Calculated properties

Crystal  Symmetry  Method  Remark  Calculated band gap [eV]  experimental value
K2NiF4-type Rb2MgF4  I4/mmm, tetragonal  r²SCAN0  -  9.9  -
Na2HgF4  Pbam, orthorhombic  HSE06  -  4.1  -
TlOF  Fddd  PBE  -  0.0  -
Lu2BiO  P4/nmm, tetragonal  HSE06  -  0.0  -
hexagonal Hg2NBr  -  HSE06  -  1.4  -
As3S6Br  P1, triclinic  r²SCAN+D4  -  1.7  -
zinc-blende CdTe  F-43m  HSE06+D3  -  1.7  band gap 1.4 eV (p-type electrode)
Li7Si2O6(AsO4)  Pmn2_1, orthorhombic  HSE06  -  6.7  -
demicheleite-(Cl) (BiSCl)  Pnma  r²SCAN+D3  -  2.2  band gap 1.89 eV (experimental value quoted from Springer Materials)
EuGaF5  P2_1, monoclinic  r²SCAN+rVV10  -  0.3  -
Cs2PdI2Br4  I4/mmm, tetragonal  HSE06  -  1.2  -
ScTc2Si  Fm-3m, cubic  r2SCAN  -  0.0  -
NaLuO2  I4_1/amd, tetragonal  G0W0 with spin-orbit coupling  -  6.4  -
Tl3VO4  P4_1, tetragonal  HSE06  -  3.4  -
K2LiInAs2  Ibam, orthorhombic  HSEsol  -  1.5  -
CuCoF6  P2_1/c, monoclinic  r2SCAN  -  1.0  -
K2NaBi  Fm-3m, cubic  r²SCAN+rVV10  -  0.2  -
CaGd2O4  Fd-3m, cubic  r2SCAN  -  4.3  -
TeO3  Pnma, orthorhombic  HSE06  -  2.9  TeO3 (VF3-type rhombohedral (phase I, beta-TeO3), R-3c): band gap 3.25 eV (powder)
Rb2CuTi2F12  P-1, triclinic  r²SCAN+U  -  1.3  -
Ho4Sc2O9  C2/m, monoclinic  HSE06  4f levels left out  5.4  -
Ba2SnPoO6  I4/m  r²SCANh  -  2.7  -
GdYb3O4F  R3m, rhombohedral  r2SCAN  -  0.1  -
NaMgSb  P4/nmm, tetragonal  DD-r²SCANH with spin-orbit coupling  -  1.8  -